Calculated properties

Ca6Pb2NF (space group Fm-3m) / mBEEF / ΔEf -1.31 eV per atom
MgP2 (space group Pna21), lattice parameters set to HgP2 values / HSE06 hybrid DFT / calculated direct band gap 2.387 eV
Cs2Mg2Au2Se3S (space group Cm) / DFT (PBEsol) / relative permittivity εr (electronic contribution, averaged over directions) 5.318 / polarization-averaged long-wavelength refractive index 2.306
K2Na2SSe (space group P4mm) / AM05 / atomic volume 27.7 Å^3/atom
ScSeF (space group P63/mmc), lattice parameters set to YSeF values / SCAN / calculated band gap 1.55 eV
YAlWO6 (space group P312) / AK13 / calculated band gap 3.60 eV
InGaS3 (space group Cmc21) / HSE06+D3(BJ) / calculated band gap 2.82 eV; vs measured: InGaS3 (P61): band gap = 2.73 eV (imaging spectroscopic ellipsometry)
Ta2Se3 (space group P21/m), -3% (010) biaxial strain, out-of-plane dimension fixed / DFT (PBEsol) / lowest zone-centre optic mode frequency (negative when imaginary) 85.37 cm-1